Q: What does PBEsol give for Y<sub>4</sub>CaSrO<sub>8</sub> (space group F-43m, no. 216) ((001) in-plane biaxial strain of -0.8%)?
A: The mean atomic volume is 16 Å³/atom.

Q: What does HSE06 give for Mg<sub>2</sub>As<sub>2</sub>O<sub>7</sub> (space group P-1, no. 2) (in the unit cell of Mg<sub>2</sub>V<sub>2</sub>O<sub>7</sub>)?
A: The theoretical E<sub>g</sub> is 4.9 eV.

Q: What does r2SCAN give for orthorhombic Cs<sub>2</sub>ZnCl<sub>3</sub>F<sub>2</sub> (space group Amm2) (-0.5% strain applied along the [010] axis)?
A: The density of states within about 0.2 eV of the Fermi energy is 0.980 states/eV per atom.

Task: estimate the PET-MAD-S 1.6 (machine-learned potential) result for AlIrTcTa (space group P-43m, no. 215).
Answer: ΔH<sub>f</sub> -0.8 eV atom⁻¹

Task: estimate the PBEsol result for trigonal UCu<sub>2</sub>P<sub>2</sub> (space group P-3m1) ((10-10) in-plane biaxial strain of +2.25%) (remark: doubtful).
Answer: net spin moment 0.4 Bohr magnetons per atom

Task: estimate the PBEsol result for AlW<sub>2</sub>NbC<sub>2</sub> (space group P6<sub>3</sub>/mmc, no. 194).
Answer: ΔH<sub>f</sub> -0.3 eV atom⁻¹

Task: estimate the mBEEF result for Bi<sub>2</sub>AgF<sub>8</sub> (space group C2/m, no. 12) (at a pressure of 5 GPa).
Answer: density of states within about 0.4 eV of the Fermi energy 0.330 states/eV per atom

Q: What does r2SCAN give for RuSrO<sub>3</sub> (space group P2<sub>1</sub>/m, no. 11)?
A: The θ<sub>D</sub>^el is 488.7 K.
Experimentally, RuSrO3 (orthorhombic distorted perovskite, Pnma) has a Debye temperature of 368 K (ceramic, calorimetric, thermal relaxation calorimetry).